First-principles data

| Crystal | Symmetry | Case | experimental value | Functional | Remark | Result |
|---|---|---|---|---|---|---|
| FeNiB2 | Amm2 | (010) surface, 8.8 Å film | - | DFT (PBE) | - | work function 4.63 eV |
| HfTi4N5 | R-3m | Zr substituting for Hf, 1 in 4 | - | DFT (PBE) | - | substitution energy -0.03 eV |
| SnSi4C5 | I-4m2 | neutral Si-on-C antisite (site 3 of 3), 50-atom cell, from the pure elements | - | r2SCAN meta-GGA | - | defect formation energy 3.29 eV |
| TaWS4 | - | two-dimensional crystal | - | DFT (PBEsol) | - | density of states within about 0.4 eV of the Fermi level 0.409 states/eV per atom |
| B3N2P | R32, no. 155 | - | - | PBE+D3(BJ) | - | theoretical widest gap near the Fermi level 1.662 eV; theoretical gap between filled and empty levels 1.662 eV |
| Mo2SeTe3 | P3m1 | Bi substituting for Se, 1 in 4 | - | PBE+D3(BJ) | - | substitution energy 1.77 eV |
| NaLaZr2O6 | Imm2 | neutral La-on-Na antisite, 40-atom cell | - | r2SCAN meta-GGA | - | mean outward shift of the defect site's first shell of neighbours -0.084 Å; largest shift of a host atom 0.156 Å |
| InGaSe2 | R3m | Te substituting for Se (next to 3 In), 1 in 14 | - | r²SCAN+D4 | doubtful: it includes the strain energy of another functional's geometry | substitution energy 0.68 eV |
| Zr2IrAuSn2 | R3m, no. 160 | (11-20) slab, film 9.0 angstroms in thickness | - | r2SCAN meta-GGA | doubtful: it includes the strain energy of another functional's geometry | surface energy 1.80 J/m² |
| zinc-blende InP | F-43m | (110) surface, 10.4 Å film | ionisation energy = 5.85 eV ((110) face, photoemission) | DFT (PBE) | - | ionization potential 5.18 eV |
| ScGa3Al2N6 | Cm, no. 8 | - | - | r2SCAN meta-GGA | - | mean electron mass 0.27 electron masses |
| Zr3GeO8 | I-42m | - | a = 5.005, c = 10.55 Å (neutron diffraction) | DFT (PBE) | - | lattice constant a 5.049 Å; lattice constant c 10.58 Å |